Simulation summary

| compound | space group | case | functional | remark | highest phonon wavenumber at q = 0 (without LO–TO splitting) [cm⁻¹] | expt. |
|---|---|---|---|---|---|---|
| Sc₃Ga₂N₅ | R3̄m, No. 166 | - | PBEsol | without LO-TO splitting | 666 | - |
| Cd2HfZn3 | P4/mmm | on the lattice of Mg2HfZn3 | PBEsol | without LO-TO splitting | 173 | - |
| ZrCuGa₂ | P4/nmm, No. 129 | - | HSE06 | without LO-TO splitting | 251 | - |
| AuAl | P6/mmm, No. 191 | - | PBEsol | without LO-TO splitting | 316 | - |
| CoPdCu | Imm2, No. 44 | - | MACE-MPA-0 (machine-learned potential) | without LO-TO splitting | 191 | - |
| YNiZnSi₂ | I4̄m2, No. 119 | - | HSE06 | without LO-TO splitting | 450 | - |
| Au2POF5 | Imm2 | on the lattice of Ag2POF5 | HSE06 | without LO-TO splitting | 849 | - |
| BiNO2F6 | Cmmm | at 6 GPa | PBEsol+D3(BJ) | without LO-TO splitting | 2353 | - |
| IrPt₂Al₂ | P3̄m1, No. 164 | - | vdW-DF-cx | without LO-TO splitting | 363 | - |
| Ti₂RhPdGa₂ | P6̄m2, No. 187 | - | PET-OMAD-S (machine-learned potential) | without LO-TO splitting | 296 | - |
| RbK₅P₂ | P3m1, No. 156 | (0001) biaxial strain, ε = -1.5% | PET-OMat-S+D3(BJ) (machine-learned potential) | without LO-TO splitting | 183 | - |
| hawleyite (cadmium sulphide) | - | - | HSE06 | without LO-TO splitting | 227 | CdS (F-43m): highest zone-centre phonon 246 cm⁻¹ (film, 4.1 nm, 100 K, in situ resonant Raman) |